[LDA] intermetallic YCuMg5 in P4/mmm: theoretical electronic band gap = 0.0 eV
[DD-RSH-CAM] magnesium aluminum titanium oxide (MgAl2TiO6) in R3, uniaxially strained by -3.6% along [0001], zero transverse strain: theoretical electronic band gap = 7.1 eV
[r2SCAN] lanthanum scandium tantalum oxide (LaScTa2O8) in C2: theoretical electronic band gap = 4.2 eV
[evGW0@PBEsol] CdLa2SiO6 in R-3: theoretical electronic band gap = 6.0 eV
[r2SCAN] In3Ga2P3As2 in Imm2, +1% biaxial strain in the (001) plane: theoretical electronic band gap = 0.8 eV
[LDA] Si5CGe4 in I-4m2, sheared by +1.2% between the [110] and [001] axes: theoretical electronic band gap = 0.0 eV
[CAM-B3LYP] sodium magnesium arsenide (NaMgAs) in P4/nmm: theoretical electronic band gap = 4.5 eV
[HSE06] wurtzite GaP in P63mc, +0.5% biaxial strain in the (11-20) plane: theoretical electronic band gap = 2.2 eV [experiment: GaP (P63mc): band gap = 2.19 eV (nanostructure, film, 10 K, photoluminescence excitation)]
[HSE06] intermetallic LuRuZn2 in I4/mmm: theoretical electronic band gap = 0.0 eV
[HSE06] Ba2CN2BrI in Cm: theoretical electronic band gap = 4.9 eV
[PBE0+SOC] beta-TaNO in P21/c, -0.8% biaxial strain in the (010) plane: theoretical electronic band gap = 3.8 eV [experiment: unstrained TaNO (P21/c): band gap = 2.25 eV (powder, optical)]
[HSE06] AlS (aluminum monosulfide) in Pnnm: theoretical electronic band gap = 2.7 eV
[HSE06] L12 Pt3Ti: theoretical electronic band gap = 0.0 eV
[HSE06] wurtzite ZnO in P63mc, +1.2% biaxial strain in the (10-10) plane: theoretical electronic band gap = 2.4 eV [experiment: unstrained ZnO (wurtzite, P63mc): band gap = 3.37 eV (bulk)]
[HISS+SOC] InAl2NP2 in Imm2: theoretical electronic band gap = 2.2 eV
[HSE06] Ge7Si3 in R3m: theoretical electronic band gap = 1.0 eV